formula & symmetry & case & method & remark & result & expt. \\
\hline
InGaAl2P3N & Pm & - & MACE-MPA-0 (machine-learned potential) & - & atomic volume 19.3 Å³ per atom & - \\
C40 CrSi2 & - & substitutional Sn impurity at the Si site, sublattice concentration 1/18 & r2SCAN & - & substitutional energy 2.79 eV & - \\
TeSe & P3221 & neutral Se vacancy, 24-atom supercell, Se-rich conditions & r2SCAN+rVV10 & doubtful: it includes the strain energy of another functional's geometry & energy of formation 0.81 eV & - \\
ordered Hf0.5Ti0.5C & P4/mmm & neutral Ti vacancy, supercell size: 32 atoms & r2SCAN & - & DOS near EF (about ±0.4 eV) 0.251 states/eV per atom & - \\
alpha-GeSe & Pnma & - & rVV10 & - & cell parameter a 11.26 Å; lattice constant b 3.946 Å; c 4.508 Å; calculated density 5.025 g/cm³; nearest-neighbor distance averaged over all atoms 2.617 Å; average interlayer spacing 5.632 Å & a = 10.842, b = 3.839, c = 4.395 Å (295 K, powder XRD, on the paper's own axes), density = 5.52 g/cm³ (orthorhombic) \\
WTiO4 & I-4m2 & (100) slab, 3.9-Å-thick slab & WC & - & work function φ 3.90 eV & - \\
ordered Mg0.25Zn0.75O & P3m1 & (11-20) slab, 6.5-Å-thick slab & PBEsol & - & nearest-neighbor distance averaged over all atoms 1.904 Å; extent of the slab's atomic coordinates along the surface normal 4.949 Å; closest atom–atom distance 1.855 Å & - \\
K6Cl5Br & P2/m & substitutional Rb impurity at the K site (site 4 of 4), sublattice concentration 1/12 & PBE & - & substitutional energy 0.04 eV & - \\